Calculated properties

We ran r²SCAN+D4 on the (010) surface of GeSe (space group Cmcm) and found that its work function Φ is 4.8 eV. As measured, GeSe (Pnma) has a work function of 5.27 eV (photoemission).
When a (0001)-oriented surface of trigonal GaBiTeO₆ (space group P312) is calculated with GGA-PBEsol, the surface energy γ is 0.7 J m⁻².
We ran r²SCAN on hexagonal BaSn₃O₄ (barium tin oxide) (space group P6̄2c) and found that its lattice thermal conductivity along the most conductive direction at room temperature (BTE, r2SCAN) is 6.88 W m⁻¹ K⁻¹.
We ran Boltzmann equation in r²SCAN+U, with Ga's mass set to 52 on spinel cobalt gallate (temperature: 300, mass of: Ga, mass: 52.0) and found that its mean phonon Γ/ω at room temperature (r2SCAN+U BTE, atomic mass of one species altered) is 1.44 %, its off-diagonal fraction of the phonon thermal conductivity at room temperature in an r2SCAN+U BTE calculation with the mass of one atomic species changed is 3.77 %, its ratio of four-phonon to total scattering for heat-transporting modes at room temperature in an r2SCAN+U BTE calculation with the mass of one atomic species altered is 3.3 % and its Λ50 at room temperature (phonon BTE, r2SCAN+U, mass of one element changed) is 139.1 nm.
We ran r²SCAN+U on trigonal MnRbIO₆ (space group P312) and found that its E_f is -1.3 eV atom⁻¹.
When triclinic Bi₃SbO₇ (space group P1̄) is calculated with r²SCAN, the calculated density is 8.65 g/cc, the signed distance to the hull of all other phases (positive above) is -13 meV per atom and the atomization energy per atom is 4.09 eV atom⁻¹.
When Dy3TaO7 (space group C2221) is calculated with r²SCAN0, the static dielectric constant is 20.
When orthorhombic Y₂CuSe (yttrium copper selenide) (space group Cmcm) is calculated with r²SCAN, the rigidity modulus is 36 GPa and the modulus of elasticity in tension is 93 GPa.
When a (100)-oriented surface of tetragonal Mn₃Co₄Ge (manganese cobalt germanide) (space group I4/mmm) is calculated with r²SCAN, the work function Φ is 4.5 eV.
When CaCuAl4 (space group Cmcm) is calculated with phonons alone in r²SCAN, at 300 K, the r2SCAN electron mean free path at room temperature is 12.5 nm.
When apatite-type Sr₁₀P₆O₂₄S is calculated with r²SCAN, the maximum M2 (longitudinal acoustic mode) is 0.65 10⁻¹⁵ s³/kg, the highest value of the Brillouin figure n⁷p²/(ρv) is 41.5 10⁻⁹ m² s/kg, the dn_avg/dP is 3.91 10⁻³ per GPa and the largest stress-optical coefficient is 1.87 per TPa.
When a (114)-oriented surface of orthorhombic Mn-Fe-Al compound Mn₄Fe₃Al (space group Immm) is calculated with r²SCAN, the work function Φ is 4.5 eV.
When orthorhombic Sr-Ir compound Sr₃Ir (space group Pnma) is calculated with r²SCAN, the rms group velocity of electrons at the Fermi energy is 3.49 10⁵ m/s, the ħω_p,a is 1.97 eV, the ωp,b is 1.84 eV and the plasma frequency ωp along c is 2.55 eV.
When the (103) surface of Sc2BiO (space group P4/nmm) is calculated with r²SCAN (remark: perhaps lowered by a distortion), the surface energy γ is 0.1 J m⁻².
We ran HSE06 on NaLa6OsI12 (space group R-3) and found that its highest magnetic moment on any atom is 0.20 Bohr magnetons, its μ0M is 0.00 T and its energy change from FM to the most stable non-FM ordering is -2 meV per magnetic atom.
We ran r²SCAN, harmonic on cubic YSr₂SbO₆ (space group Fm3̄m) and found that its max. phonon frequency at q = 0 (r2SCAN, without NAC) is 819 cm^-1, its r²SCAN minimum phonon frequency (negative if imaginary, otherwise set to 0) is -170 cm^-1, its softest optical mode frequency at the Γ point (r2SCAN, negative for an unstable mode) is -170 cm^-1, its phonon cutoff frequency from r2SCAN is 819 cm^-1, its lowest cell-doubling phonon frequency (r2SCAN, negative if imaginary) is -159 cm^-1 and its r2SCAN ω_tilt of the octahedra (imaginary shown as negative) is -170.2 cm^-1.
We ran r²SCAN+rVV10 on a (112̄1)-oriented surface of hexagonal Rb₃TeSe₂ (space group P6̄2m) and found that its surface energy γ is 0.3 J m⁻².
We ran r²SCAN on spinel manganous ferrite and found that its highest magnetic moment on any atom is 3.86 Bohr magnetons, its μ0M is 0.77 T and its energy change from FM to the most stable non-FM ordering is -288 meV per magnetic atom. Measurements on it find an ordered moment of 4.6 μB (spinel, powder, for Mn, 4.2 K, mean over tetrahedral A site, about 81% Mn, rest Fe, neutron diffraction) and a saturation magnetisation of 0.515 T (298 K).
When hexagonal Ti-W-Ni compound TiWNi₆ (space group P6̄m2) is calculated with r²SCAN, the rms group velocity of electrons at the Fermi energy is 3.41 10⁵ m/s, the ħω_p,a is 3.17 eV, the ωp,b is 3.17 eV and the plasma frequency ωp along c is 3.15 eV.
We ran HSE06 on wolframite-type indium orthotantalate (temperature: 300) and found that its lattice thermal conductivity along the most conductive direction at room temperature from the Boltzmann transport equation with HSE06 is 15.38 W m⁻¹ K⁻¹, its average lattice thermal conductivity without isotope scattering at room temperature from the Boltzmann transport equation using HSE06 is 12.17 W m⁻¹ K⁻¹, its HSE06-BTE ratio of four-phonon to total scattering for heat-conducting modes at room temperature is 3.7 %, its phonon mean free path at 50% cumulative lattice thermal conductivity at room temperature (BTE, HSE06) is 46.6 nm, its κL along a at room temperature (HSE06, BTE) is 12.06 W m⁻¹ K⁻¹ and its κph,b (300 K, HSE06 BTE) is 9.06 W m⁻¹ K⁻¹.
When rhombohedral CdAlBiTe (cadmium aluminum bismuth telluride) (space group R3m) is calculated with GGA-PBEsol, the magnetic moment per atom is 0.0 μ_B/atom.
When a (100)-oriented surface of triclinic Na₂Se₂O₇ (space group P1̄) is calculated with r²SCAN, the surface energy γ is 0.2 J m⁻².
When L21 Ni₂MgSb is calculated with Ziman's formula (on r²SCAN's electron-phonon coupling, with PBEsol's spin-orbit correction), the temperature coefficient of the phonon-limited resistivity at room temperature (r2SCAN, with any spin-orbit correction) is 0.345 % per K.
When a (010)-oriented surface of orthorhombic MnV₂O₅ (manganese vanadium oxide) (space group Cmcm) is calculated with r²SCAN, the surface energy γ is 0.8 J m⁻².